DFT results

HfSnSe4 [P2/m] by PBE+D3(BJ) => formation energy -0.8 eV per atom
Hf2PtCu [P4/mmm] by r2SCAN+SOC (remark: doubtful: it includes the strain energy of another functional's geometry) => formation energy -0.6 eV per atom
Rh2O3(II)-type In2O3 by RPBE (remark: doubtful: it includes the strain energy of another functional's geometry) => formation energy -1.3 eV per atom; vs expt.: In2O3 (cubic, Ia-3): formation enthalpy -925.79 kJ/mol (298.15 K)
Sn2GeSi [P-4m2] by TPSS => formation energy 0.1 eV per atom
HfSSe [P-3m1], P-3m1 order with 12% unlike pairs by r2SCAN+D3(BJ) => formation energy -1.7 eV per atom
Al5InGa2N2As6 [Pm] by PBE+D4 (remark: doubtful: it includes the strain energy of another functional's geometry) => formation energy -0.4 eV per atom
W4CoP [P4/mcc] by MACE-MPA-0 (machine-learned potential) => formation energy -0.1 eV per atom
BP [P-6m2] by PET-OMat-S (machine-learned potential) => formation energy 0.9 eV per atom; vs expt.: BP (cubic, F-43m): formation enthalpy -115.5 kJ/mol (298 K)
Co4NiSi10 [R-3m] by GGA-PBE => formation energy -0.5 eV per atom
CoNi3Si4 [Pm] by GGA-PBEsol => formation energy -0.6 eV per atom
Gd2NdAl12 [Immm] by PBE+U => formation energy -0.3 eV per atom
GaBNAs [P3m1] by GGA-PBEsol => formation energy -0.3 eV per atom
TaWS2Se2, sheet by GGA-PBEsol => formation energy -0.8 eV per atom
Ni2Cu3Al3 [P4mm] by MACE-MPA-0 (machine-learned potential) => formation energy -0.2 eV per atom
CdCuPb2O4 [I4mm] by LDA (remark: doubtful: it includes the strain energy of another functional's geometry) => formation energy -0.9 eV per atom
WO3 [P4/nmm] by LDA (remark: doubtful: it includes the strain energy of another functional's geometry) => formation energy -2.5 eV per atom; vs expt.: WO3 (P21/c): formation enthalpy -201.45 kcal/mol, or -2.1839 eV/atom (298 K, yellow form)
InBNP [P-6m2] by LDA => formation energy 0.3 eV per atom
Pb2CdSe3 [P-3m1] by GGA-PBE => formation energy -0.5 eV per atom
Mg2Zn5S6Se [R3m] by SevenNet-l3i5 (machine-learned potential) => formation energy -0.9 eV per atom
Co2IrSi6 [I4/mmm] by GGA-PBE => formation energy -0.5 eV per atom
ScGaO3 [R32] by MACE-MPA-0 (machine-learned potential) => formation energy -2.8 eV per atom
ReGa2 [P6_3/mmc] by GGA-PBEsol (remark: doubtful: it includes the strain energy of another functional's geometry) => formation energy 0.4 eV per atom
VGeSi [Fdd2] by GGA-PBEsol => formation energy -0.4 eV per atom
RuPt2NiSi4 [Pm] by GGA-PBE (remark: doubtful: it includes the strain energy of another functional's geometry) => formation energy -0.6 eV per atom
Mo2Ir [Fm-3m] by GGA-PBEsol => formation energy 0.6 eV per atom
Ni3TeO6 [R3] by GGA-PBE (remark: doubtful: it includes the strain energy of another functional's geometry) => formation energy -0.7 eV per atom; vs expt.: formation enthalpy -1265 kJ/mol (powder, 298 K, transpiration vapour pressure)
CoCuSi2 [Pmc2_1] by GGA-PBE (remark: doubtful: it includes the strain energy of another functional's geometry) => formation energy -0.2 eV per atom
CdHg5S6 [C2] by PET-OMat-S (machine-learned potential) => formation energy -0.2 eV per atom
α-GeTe [R3m] by LDA => formation energy -0.1 eV per atom; vs expt.: formation enthalpy -0.169 eV/atom (298 K)
BiTeBr [P6_3mc] by PET-MAD-S 1.6+D3(BJ) (machine-learned potential) => formation energy -0.7 eV per atom; vs expt.: BiTeBr (P3m1): formation enthalpy -0.4394 eV/atom (298 K, from decomposition vapour pressure data)
Ta3Si5C8 [P-4] by GGA-PBEsol (remark: doubtful: it includes the strain energy of another functional's geometry) => formation energy 0.1 eV per atom
BiNbO4 [P-4m2] by vdW-DF-C09 (remark: doubtful: it includes the strain energy of another functional's geometry) => formation energy -2.1 eV per atom